Compound  Space group  System  Method  Remark  Volume [A^3/atom]  lab value
W3Mo2Ru3  #6  -  MACE-MPA-0 (machine-learned potential)  -  15.2  -
FeZn6  #225  +2% biaxial strain in the (111) plane  MACE-MPA-0 (machine-learned potential)  -  15.3  -
Os3Si  #225  -  r2SCAN  -  13.8  -
Ti3Ru3Si2Ge  P-6  -  MACE-MPA-0 (machine-learned potential)  doubtful: it relaxed to a cell whose proportions differ from the given one's by over 8%  14.5  -
In3Ag2Co2Sb3  #156  -1.2% uniaxial strain along [1-100]  rev-vdW-DF2  -  22.1  -
Fe4GaAlN2  #187  -  PET-OMat-S (machine-learned potential)  -  10.6  -
Y4SiO8  C2/m  at 3 GPa  SevenNet-l3i5 (machine-learned potential)  -  13.8  -
WO3  #113  -  PBEsol  -  14.0  WO3 (P21/c): volume 13.22 Å³/atom (diffraction)
Cr2Co3  #139  at 20 GPa  PBEsol  -  9.7  -
PtAs2O2  R-3m  -  vdW-DF-cx  -  16.1  -
spinel ZnGa2O4  -  +0.5% biaxial strain in the (001) plane  HSE06  -  10.4  -
Ir3Al  #140  at 10 GPa  SevenNet-l3i5 (machine-learned potential)  -  13.8  -
bcc Sn  #229  -  PBEsol  -  26.0  Sn (I41/amd): volume 27.06 Å³/atom (298 K, diffraction)
Ba2CN2H2  P-3m1  -  PET-OMat-S (machine-learned potential)  -  21.0  -
Fe2CoNi3  #10  -  optPBE-vdW  -  11.3  -
In2Te3  #36  +0.5% biaxial strain in the (001) plane  rev-vdW-DF2  -  34.4  unstrained In2Te3 (F-43m): volume 35.18 Å³/atom (diffraction)